compound	space group	system	functional	remark	result	experiment
MgCdO2	R-3m	(10-14) surface	HSE06, as a correction to r²SCAN+rVV10	-	HSE06 depth of the valence band maximum below the vacuum level 5.71 eV; E_vac − E_CBM (HSE06, most stable face) 2.73 eV	-
(221) Mn3Pt5 surface	Cmmm	-	DFT (r2SCAN)	-	Ead (intact H2S, r2SCAN) -0.49 eV	-
(221) NZr2 surface	P4_2/mnm	-	DFT-PBEsol	-	surface energy per unit area 2.33 J/m^2	-
Cd3Mg2Se5	I-4m2	-	mBJ	-	calculated offset of the smallest direct gap above Eg from the modified Becke–Johnson (mBJ) potential 0.00 eV	-
Hf5N6Nb	C2/m	-	DFT-PBEsol	-	volume per atom 11.3 Å³/atom	-
(10-10) C2K2Pd surface	P-3m1	-	DFT (r2SCAN)	-	surface energy per unit area 0.27 J/m^2	-
InMg2O6Sb	R3	-	hybrid DFT (HSE06)	-	calculated smallest direct gap 4.27 eV; bandgap calculated with spin–orbit coupling (SOC) 4.15 eV; density 5.67 g/cm^3; energy relative to competing phases -3 meV per atom	InMg2O6Sb (rhombohedral Mg3TeO6 type, R-3): density 5.43 g/cm³ (X-ray density)
AgAsK2	Cmcm	-	DFT (r2SCAN)	-	ΔE for the lowest-energy site swap of two unlike atoms 1.84 eV	-
AgHgO4V	C2	-	DFT (r2SCAN)	-	volume per atom 14.2 Å³/atom	volume 14.04 Å³/atom (293 K, diffraction)
Bi12O20Sn	I23	Sn-site Ga	r²SCAN, against HSE06's band edges	-	EC − ED 3.20 eV; acceptor transition level relative to the valence band maximum 0.44 eV; min(ET − EV, EC − ET) for the deepest defect level 0.44 eV; defect-related photoluminescence (PL) peak energy 2.30 eV; classical energy barrier to non-radiative capture at the defect 1.73 eV	-
(11-20) Mn2Si surface	P6_3/mmc	-	DFT (r2SCAN)	-	surface energy per unit area 1.59 J/m^2	-
(01-12) Pd4Zr3 surface	R-3	-	DFT (r2SCAN)	-	surface energy per unit area 1.76 J/m^2	-
Pt3Sc2Ti	Immm	-	r²SCAN+rVV10	-	bulk modulus B0 161 GPa	-
Cu2Ge2Nd	I4/mmm	-	DFT (r2SCAN)	4f moments left out	magnetic moment per atom 0.00 μ_B/atom	-
As4FeNi	P2_1/c	-	DFT (r2SCAN)	-	magnetic moment per atom 0.00 μ_B/atom	-
Hf4O	P-43m	no spin	DFT (r2SCAN)	-	density 11.96 g/cm^3; cohesive energy of the solid 6.62 eV/atom; density of states at the Fermi energy 1.30 per eV per atom	-
(111) Ba4N4V surface	P-1	-	DFT (r2SCAN)	-	surface energy per unit area 0.46 J/m^2	-
(201) GeMg2Pt5 surface	Pbam	-	DFT (r2SCAN)	-	Ead (intact H2O, r2SCAN) -0.84 eV	-
BaMg2P2	P-3m1	(11-20) surface, against: water	r²SCAN+rVV10	-	ionization potential (semilocal DFT) 4.21 eV; electron affinity (semilocal DFT) 2.77 eV	-
(210) BiPdS surface	P2_13	-	DFT (r2SCAN)	-	surface energy per unit area 0.70 J/m^2	-
(10-11) Cu2LiSn surface	P6_3/mmc	-	DFT-PBEsol	-	surface energy per unit area 1.17 J/m^2	-
B2Bi4O9	P2_1/c	-	DFT (r2SCAN)	-	magnetic moment per atom 0.00 μ_B/atom	-
Ca4Co4O32P8PbSr3	P1	-	r²SCAN+U	-	elastic shear modulus 38 GPa; E 99 GPa	-
BPt	R-3m	-	DFT (r2SCAN)	-	bulk modulus B0 205 GPa	-